DFT results

HSE06@PBE gives the (0001) face of β-Si3N4 (7.3 Å thick) a calculated E_gap of 3.27 eV. Measurements on bulk Si3N4 (γ, spinel, Fd-3m) find a band gap of 5.05 eV.

LDA gives CdHgMgTe3 (Imm2) a calculated E_gap of 0.42 eV.

PBEsol gives the (11-20) face of rhombohedral GeSnPCl (R3m, rhombohedral) (3.9 Å thick) a calculated E_gap of 0.62 eV.

HSE06@PBE gives the (001) face of anatase HfO2 (13.1 Å thick) a calculated E_gap of 5.42 eV. As measured, HfO2 (phase not stated) has a band gap of 6.0 eV (gate dielectric).

HSE06@PBE gives orthorhombic InBAsP (Pmn21, orthorhombic) a calculated E_gap of 0.82 eV.

PBE gives the (100) face of CrB-type NiB (8.7 Å thick) a calculated E_gap of 0.00 eV. Experiment gives bulk NiB (Cmcm) a band gap of 0 eV (metallic, no gap).

r2SCAN gives anatase IrO2 (I41/amd, tetragonal) a calculated E_gap of 0.00 eV. Measurements on IrO2 (rutile, P42/mnm) find a band gap of 0 eV (metallic, no gap).

LDA gives monoclinic In5GaP3Sb3 (Pm, monoclinic) a calculated E_gap of 0.00 eV.

PBE+D3(BJ) predicts that a sheet of TlGaTeS (R3m) (2 layers) has a calculated E_gap of 0.00 eV.

HSEsol predicts that cubic ZnCd3O4 (P-43m, cubic) has a calculated E_gap of 1.10 eV. As measured, ZnCd3O4 (alloy, Fm-3m) has an optical gap of 2.8 eV.

PBE0@PBE gives orthorhombic Sn2SSe (Pmc21, orthorhombic) a calculated E_gap of 1.66 eV.

PBEsol predicts that orthorhombic BaPtSb3 (Fmm2, orthorhombic) has a calculated E_gap of 0.00 eV.

PBEsol gives a thin film exposing the (110) face of MgAu (thickness ≈ 9 Å, Y substituted for the outermost Mg) a calculated E_gap of 0.00 eV.

PBEsol gives the (001) face of orthorhombic ZrTi4N5 (Immm, orthorhombic) (7.6 Å thick) a calculated E_gap of 0.00 eV.

PBEsol+D3(BJ) gives zincblende CdSe a calculated E_gap of 0.44 eV. In the lab, it shows a band gap of 1.7 eV (zincblende, 300 K).

LDA gives a 2D slab of monoclinic TiZrTe4 (P2/m, monoclinic) (1-layer-thick film) a calculated E_gap of 0.00 eV.

PBE+D3 predicts that the (11-20) face of rhombohedral Mg2AsCl (R3m, rhombohedral) (4.4 Å thick) has a calculated E_gap of 1.81 eV.

PBEsol gives the (11-20) face of trigonal AgInS2 (P3m1, trigonal) (6.1 Å thick) a calculated E_gap of 0.88 eV. Experiment gives bulk AgInS2 (chalcopyrite, I-42d) a band gap of 1.9 eV.

rev-vdW-DF2 predicts that a thin film exposing the (100) face of ThCu2Ge2 (thickness: approx. 8 Å, indexing: ordered cell, substitution: Au for outermost Cu) has a calculated E_gap of 0.00 eV.

PBE0@PBE predicts that a 2D slab of monoclinic Hf2SSe3 (Pm, monoclinic) (2-layer) has a calculated E_gap of 2.06 eV. As measured, bulk Hf2SSe3 (alloy, P-3m1) has a band gap of 1.35 eV (300 K, optical absorption edge).

PBEsol predicts that monoclinic TaPO5 (C2/c, monoclinic) has a calculated E_gap of 3.67 eV.

HSE03 gives LaY3O4I4 (I4mm) a calculated E_gap of 4.21 eV.

HSE06 gives trigonal AlBN2 (P3m1, trigonal) a calculated E_gap of 5.46 eV.

PBEsol predicts that the (100) face of monoclinic Sc4InN5 (C2/m, monoclinic) (13.8 Å thick) has a calculated E_gap of 0.00 eV.

WC gives a thin film exposing the (0001) face of Cu3Sn (thickness ≈ 8 Å, Ir substituted for the outermost Sn) a calculated E_gap of 0.00 eV.

PBEsol predicts that tetragonal Mg2SiGeP4 (I-4, tetragonal) has a calculated E_gap of 1.29 eV.

PBE gives the (100) face of D022 NbAl3 (5.8 Å thick) a calculated E_gap of 0.00 eV. As measured, bulk NbAl3 (tI8 (Al3Ti type), I4/mmm) has a band gap of 0 eV (a metal, no gap).

PBEsol gives vacancy-ordered double perovskite Cs2SnCl6 a calculated E_gap of 2.58 eV. In experiments on it, the optical gap is 4.89 eV (powder, diffuse reflectance).

LDA predicts that monoclinic AgGaSeTe (C2, monoclinic) (remark: doubtful: the gap is so narrow that the bands may be crossed or inverted) has a calculated E_gap of 0.13 eV.

PBEsol predicts that the (11-20) face of trigonal GeSi3 (P3m1, trigonal) (H-passivated thin film, t = 7.8 Å) has a calculated E_gap of 1.59 eV.

PBEsol predicts that the (111) face of face-centered cubic Pt (6.8 Å thick) has a calculated E_gap of 0.00 eV. Experimentally, bulk Pt (Fm-3m) has a band gap of 0 eV (a metal, no gap).

PBE gives the (001) face of tetragonal LuNi4P2 (P42/mnm, tetragonal) (8.9 Å thick) a calculated E_gap of 0.00 eV. When bulk LuNi4P2 (P42/mnm) is measured, the band gap is 0 eV (a metal, no gap).